First-principles data

MoNb$_2$V$_3$ (R$\bar{3}$m, #166), -1% biaxial strain in the (0001) plane / r2SCAN meta-GGA (remark: doubtful: the average over energy may be far from the value at the Fermi level itself, and can even change the other way) / average DOS within approximately ±0.2 eV of the Fermi level: 0.682 states/eV per atom
magnesium metasilicate (MgSiO$_3$) (P2$_1$/c, #14), +2% biaxial strain in the (100) plane / GGA-PBEsol / softest optical mode frequency at q = 0 (negative if unstable): 70.25 cm⁻¹
Si7C (Pm) / GFN1-xTB (tight binding) / average volume per atom: 18.9 Å³/atom
ordered Al$_{0.5}$Ga$_{0.5}$N (P3m1, #156), P3m1 order with 12% unlike pairs / DFT-LDA (remark: doubtful: it includes the strain energy of another functional's geometry) / energy difference ΔE with respect to the P3m1 arrangement having 25% dissimilar-atom pairs: 0.280 meV per atom
BrGeP (P6$_3$mc, #186), at 3 GPa / r2SCAN+D3(BJ) / softest optical mode frequency at q = 0 (negative if unstable): -73.47 cm⁻¹
AlMgNi$_2$ (Fm$\bar{3}$m, #225) / GGA-PBEsol / bulk modulus K: 134 GPa
CaH2S2 (P-3m1), on the lattice of SrH2S2 / r2SCAN+rVV10 / bulk modulus K: 10 GPa
La2TaPt4Si3 (P-4m2) / r2SCAN+SOC / average DOS within approximately ±0.2 eV of the Fermi level: 0.587 states/eV per atom
Ni$_2$SnZr (P6$_3$/mmc, #194) / GGA-PBEsol / average volume per atom: 15.6 Å³/atom; vs lab value: Ni2SnZr (Fm-3m): volume = 15.45 Å³/atom (diffraction)
CeIr$_3$ (R$\bar{3}$m, #166) / BEEF-vdW / average DOS within approximately ±0.4 eV of the Fermi level: 1.909 states/eV per atom
HfNaO$_5$P (C2/c, #15) / GGA-PBEsol / average electron effective mass: 0.86 m0
Al$_4$Ta$_2$Zr (I4/mmm, #139) / SevenNet-0 (machine-learned potential) / bulk modulus K: 130 GPa
Mn3Ge (Pm-3m), +3% uniaxial strain along [001], other dimensions held / GGA-PBEsol / ⟨d$_{NN}$⟩: 2.541 Å / smallest first-neighbour distance of manganese: 2.541 Å / maximum distance from Mn to its first-shell neighbors: 2.579 Å
ordered NiSe$_{1.5}$S$_{0.5}$ (C2/m, #12) / rev-vdW-DF2 / average DOS within approximately ±0.4 eV of the Fermi level: 0.502 states/eV per atom
AsBBrH$_5$ (Cmc2$_1$, #36) / rev-vdW-DF2 / E$_{onset}$ (α = 10 μm⁻¹): 4.780 eV / optical reflectivity at a wavelength of 589 nm: 9.875 % / optical constant n at 589 nm: 1.917 / extinction coefficient at 589 nm: 0.000 / optical constant n at 193 nm: 2.580 / extinction coefficient at 193 nm: 0.881
FeIn$_3$Ir$_4$ (P4/mmm, #123), +2.4% biaxial strain in the (001) plane, other dimensions held / DFT-LDA / average DOS within approximately ±0.2 eV of the Fermi level: 0.531 states/eV per atom / degree of spin polarisation around E$_F$: -26.57 % / maximum local spin moment: 3.179 Bohr magnetons / μ$_{orb}$ of the most magnetic element: 0.122 Bohr magnetons / E$_{strained}$ − E$_{unstrained}$: 24.53 meV per atom / average in-plane stress (tensile positive): 10.06 GPa
Cd$_4$SSe$_2$Te (Cm, #8) / r2SCAN meta-GGA / a-axis length: 16.15 Å / lattice parameter b: 4.375 Å / c-axis lattice parameter: 7.559 Å / ρ: 5.398 g/cm3 / ⟨d$_{NN}$⟩: 2.629 Å
Br$_6$CrCs$_2$ (Fm$\bar{3}$m, #225) / MS-B86bl / magnetic moment per atom: 0.26 μB per atom
Ti$_5$WZn$_2$ (I4/mmm, #139) / PET-OMAD-S (machine-learned potential) (remark: doubtful: the cell is unstable against strain in DFT) / bulk modulus K: 122 GPa
YPt2Ni (P4/mmm) / PET-OMat-S (machine-learned potential) / softest optical mode frequency at q = 0 (negative if unstable): 105.7 cm⁻¹
Ge$_2$O$_6$Zr (P$\bar{3}$1m, #162) / HSE06+BSE / exciton binding energy (lowest direct state): 0.763 eV / E$_X$ (lowest bright state): 4.784 eV / refractive index n at 589 nm with electron-hole interaction: 2.081
CoPd$_3$ (P4/nmm, #129) / GGA-PBEsol / ρ: 11.57 g/cm3 / ⟨d$_{NN}$⟩: 2.591 Å / a-axis length: 2.679 Å / c-axis lattice parameter: 15.13 Å / mean distance d$_{avg}$ of the 12 nearest atoms from the Pd site: 2.719 Å
TiBrI2 (Ama2), +3% uniaxial strain along [010], other dimensions held / rVV10 (remark: doubtful) / E$_{strained}$ − E$_{unstrained}$: 2.317 meV per atom / uniaxial stress σ (positive in tension): 0.673 GPa
Ba$_2$F$_{12}$HfZr (C222, #21), +1.5% biaxial strain in the (100) plane, other dimensions held / M08-SO / calculated band-gap energy: 12.22 eV